formula; space group; experiment; method; remark; result
Cs2LiCuCl6; I4/mmm; -; HSE06; -; "calculated E_g (direct) 1.51 eV; calculated electronic band gap E_g with SOC included 1.38 eV"
AlCr3VSe8; R3m; -; HSE06; -; calculated E_g (direct) 0.42 eV
BaZnMn2F8; P2/m; -; HSE06; -; calculated E_g (direct) 4.94 eV
C16H20NiO10; P-1; -; HSE06; -; calculated E_g (direct) 3.79 eV
K3LaSm2S6; C2/m; -; HSE06; 4f levels left out; calculated E_g (direct) 3.55 eV
Mg3Se2S; Immm; -; HSE06; -; "calculated E_g (direct) 2.89 eV; calculated electronic band gap E_g with SOC included 2.81 eV"
LaCuSnS3; P21/m; -; HSE06; -; "calculated E_g (direct) 1.88 eV; calculated electronic band gap E_g with SOC included 1.88 eV; calculated lowest direct energy gap with spin–orbit effects 1.88 eV"
Eu2(CN2)F2; P-3m1; -; HSE06; -; calculated E_g (direct) 2.18 eV
SrBe(OH)4; I41/acd; -; HSE06; -; "calculated E_g (direct) 6.18 eV; calculated electronic band gap E_g with SOC included 6.18 eV"
Rb3Na2NpF9; P-3m1; -; HSE06; -; calculated E_g (direct) 4.18 eV
Cs6SF4; Cmcm; -; HSE06; -; "calculated E_g (direct) 3.21 eV; calculated electronic band gap E_g with SOC included 3.19 eV"
BaMnFeF7; C2/c; -; r2SCAN+U; -; calculated E_g (direct) 1.72 eV
SrZnCr(PO4)2; P-1; -; HSE06; -; calculated E_g (direct) 3.69 eV
KTlCrO4; Cmcm; -; HSE06; -; "calculated E_g (direct) 2.85 eV; calculated electronic band gap E_g with SOC included 2.78 eV; calculated lowest direct energy gap with spin–orbit effects 2.81 eV"
Rb2NbF7; C2/c; -; HSE06; -; "calculated E_g (direct) 6.87 eV; calculated electronic band gap E_g with SOC included 6.85 eV"
RbMnF4; P21/c; -; HSE06; -; calculated E_g (direct) 3.78 eV
AuInTe2; I-42m; -; HSE06; -; "calculated E_g (direct) 1.89 eV; calculated electronic band gap E_g with SOC included 1.72 eV; calculated lowest direct energy gap with spin–orbit effects 1.72 eV"
Cs2TiI6; Fm-3m; optical gap 1.02 eV (powder, indirect optical onset); HSE06; -; "calculated E_g (direct) 1.83 eV; calculated electronic band gap E_g with SOC included 1.63 eV; calculated lowest direct energy gap with spin–orbit effects 1.68 eV"
CsHg2MnBr8; P-1; -; HSE06; -; "calculated E_g (direct) 1.34 eV; calculated electronic band gap E_g with SOC included 1.15 eV"
C11H9BrO4; P21; -; HSE06; -; "calculated E_g (direct) 2.93 eV; calculated electronic band gap E_g with SOC included 2.93 eV"
zinc dinitrate; R3; -; HSE06; -; "calculated E_g (direct) 4.63 eV; calculated electronic band gap E_g with SOC included 3.52 eV"
K2Be2Si6O15; Cmc21; -; r2SCAN; -; calculated E_g (direct) 5.70 eV
LiAgCuCl4; Imma; -; r2SCAN+U; -; calculated E_g (direct) 0.65 eV
K2TlRhF6; Fm-3m; -; HSE06; -; "calculated E_g (direct) 4.23 eV; calculated electronic band gap E_g with SOC included 4.11 eV; calculated lowest direct energy gap with spin–orbit effects 4.11 eV"
LiFeF4; C2/c; -; HSE06; -; calculated E_g (direct) 5.30 eV
CsBi3S5; Pnma; -; HSE06; -; "calculated E_g (direct) 2.05 eV; calculated electronic band gap E_g with SOC included 1.58 eV; calculated lowest direct energy gap with spin–orbit effects 1.65 eV"
PuBr2Cl5; C2/m; -; HSE06; -; calculated E_g (direct) 1.07 eV
C10H16O2; P21; -; HSE06; -; "calculated E_g (direct) 6.18 eV; calculated electronic band gap E_g with SOC included 6.18 eV"
TlPdF3; Pm-3m; -; HSE06; -; calculated E_g (direct) 3.59 eV
Mn3Cr3O8; C2/m; -; HSE06; -; calculated E_g (direct) 2.72 eV
Na2MgMoO4; P2/m; -; HSE06; -; calculated E_g (direct) 1.59 eV
Tl3BiPu2Te6; C2/m; -; HSE06; -; calculated E_g (direct) 1.00 eV